crystal, symmetry, case, functional, remark, result, experimental value
Ta3Hg, "Pm-3n, No. 223", -, PET-MAD-S 1.6 (machine-learned potential), -, polycrystalline longitudinal sound velocity 3.665 km/s; S-wave velocity of the polycrystalline material 1.495 km/s; elastic-constant Debye temperature T_D 191.3 K, -
Tl2SCl4Br2, "I4/mmm, No. 139", -, GGA-PBEsol, -, formation energy per atom -0.58 eV atom⁻¹, -
NiPt2Cu5, "Pmmm, No. 47", -, EAM (force field), doubtful: it relaxed to a cell whose proportions differ from the given one's by over 8%, bulk modulus B 169 GPa, -
Hg5ZnS4Te2, "P3m1, No. 156", at the lattice parameters of Cd5ZnS4Te2, PET-MAD-S 1.6+D3(BJ) (machine-learned potential), -, elastic modulus C44 9.94 GPa; Poisson's ratio (Hill) 0.398; polycrystalline longitudinal sound velocity 3.157 km/s; S-wave velocity of the polycrystalline material 1.299 km/s; elastic-constant Debye temperature T_D 146.2 K, -
ZrTaMo6, "Amm2, No. 38", -, GGA-PBEsol, -, lowest optical phonon frequency at Γ (imaginary shown as negative) 143.1 cm^-1, -
Ta2PtSi2, "Immm, No. 71", -, OFR2, -, volume 15.0 Å^3/atom, -
SiO2 (silicon(IV) oxide), "P1, No. 1", uniaxial [100] strain of +1%, PET-OMat-S+D3(BJ) (machine-learned potential), -, volume 17.3 Å^3/atom, unstrained SiO2 (P1): volume 14.74 Å³/atom (diffraction)
VFe2C, "Pna21, No. 33", uniaxial [100] strain of -1.5%, r²SCAN, doubtful, DOS near E_F (about ±0.4 eV) 0.620 states/eV per atom; degree of spin polarisation around E_F -34.00 %; maximum site-projected spin moment 2.319 μ_B; elastic strain energy 1.808 meV per atom; axial stress under uniaxial loading (tensile positive) -3.573 GPa, -
SrCu2PF8, "P-1, No. 2", -, r²SCAN, -, DOS near E_F (about ±0.4 eV) 0.309 states/eV per atom, -
Sn5STe4, Imm2, -1.5% biaxial strain in the (100) plane, r²SCAN, -, elastic strain energy 3.454 meV per atom; direction-averaged in-plane stress σ_ip (positive for tension) -1.180 GPa, -
Ga4AlAsP4, "Imm2, No. 44", +2.25% [100]/[010] shear strain, HSE, -, average distance from each atom to its closest neighbor 2.376 Å; shortest Ga–X distance (X in the first shell) 2.370 Å; longest center-to-vertex distance in the Ga coordination polyhedron 2.428 Å, -
TaSbRh6, "P4/mmm, No. 123", uniaxial [110] strain of -3.6%, r2SCAN+D3(BJ)-ATM+SOC, -, calculated VBM–CBM gap 0.00 eV, -
Na4ZnSb2, R-3m, -, SOGGA, -, orientationally averaged effective hole mass (harmonic average) 0.533 m0, -
Ag4Al3, I4mm, -, BEEF-vdW, -, formation energy per atom 0.02 eV atom⁻¹, -
PdNiGe2, "P21/m, No. 11", uniaxial [001] strain of -3.6%, r²SCAN, -, volume 14.6 Å^3/atom, -
Fe2Co7, "P-31m, No. 162", -, OFR2, doubtful: it includes the strain energy of another functional's geometry, formation energy per atom 0.02 eV atom⁻¹, -